Within LDA, a (100)-oriented surface of Sc-Mn-Rh compound Sc₂MnRh₃ (space group Cmmm, no. 65) (film 6.5 angstroms in thickness) is found to have a magnetic moment of 0.7 μB per atom.
Within r2SCAN, a neutral Al-on-Pd antisite in Sr2PdAl (space group R3m) (28-atom cell, from the pure elements) is found to have a formation energy of 1.2 eV.
Within r2SCAN, a (110)-oriented surface of V-Ir-Cu-Ga compound VIrCuGa (space group F4̄3m, no. 216) (film 10.5 angstroms in thickness) (remark: doubtful: the cells may be in different spin or electronic states, so their differences needn't come from the stated change) is found to have a surface energy of 1.7 J/m².
The (10-10) surface of Mg6In2Ga (space group P-62m) (20.8 Å film) was studied in LDA, where its work function equals 4.2 eV.
orthorhombic AgCNS was studied in PBEsol, where its calculated band gap equals 2.2 eV. In experiments on AgCNS (C2/c), the band gap is 3.4 eV (powder, nanostructure, diffuse reflectance).
The (100) surface of Hf2TaNbGe2 (space group Immm) (7.6 Å film) was studied in PBEsol, where its density of states within about 0.2 eV of the Fermi level equals 1.108 states/eV per atom.
Within HSE06, the (100) surface of Sc3SeS2 (space group Immm) (3.7 Å film) is found to have a density of states within about 0.2 eV of the Fermi level of 0.409 states/eV per atom.
Nb6CuAs2 (space group P-62m) was studied in MACE-MPA-0 (machine-learned potential), where its volume equals 17 Å³ per atom.